DFT results

Q: What does r²SCAN give for Ag7Zn2Ga3 (P2/m)?
A: The cell volume per atom is 16.9 Å³/atom.

Q: What does r²SCAN give for HfZr2Ir intermetallic (#121)?
A: The cell volume per atom is 20.6 Å³/atom.

Task: estimate the r²SCAN result for CoIr5Ga4 intermetallic (#123).
Answer: cell volume per atom 13.7 Å³/atom

Q: What does r²SCAN+U give for NaMnVO4 (Cmcm)?
A: The cell volume per atom is 12.4 Å³/atom.
In experiments on NaMnVO4 (Pnma), the volume is 12.49 Å³/atom (293 K, diffraction).

Q: What does r²SCAN+rVV10 give for RaPb3Br8 (Pm-3m)?
A: The cell volume per atom is 34.5 Å³/atom.

Task: estimate the r²SCAN+U result for Li2FePuO6 (R3).
Answer: cell volume per atom 10.7 Å³/atom

Task: estimate the r²SCAN result for the cerium rhodium antimonide CeRhSb (#216).
Answer: cell volume per atom 23.9 Å³/atom
When CeRhSb (Pnma) is measured, the volume is 22.53 Å³/atom (293 K, diffraction).

Q: What does r²SCAN give for Sc2NiRh intermetallic (#225)?
A: The cell volume per atom is 16.1 Å³/atom.

Task: estimate the r²SCAN result for the rubidium lithium calcium fluoride Rb2LiCaF6 (#123).
Answer: cell volume per atom 15.8 Å³/atom

Q: What does r²SCAN give for TaAu8 intermetallic (#139)?
A: The cell volume per atom is 17.8 Å³/atom.

Task: estimate the r²SCAN+rVV10 result for the lithium silver bromide LiAgBr3 (#9).
Answer: cell volume per atom 24.7 Å³/atom

Task: estimate the r²SCAN result for Sc4Rh5Al intermetallic (#123).
Answer: cell volume per atom 15.9 Å³/atom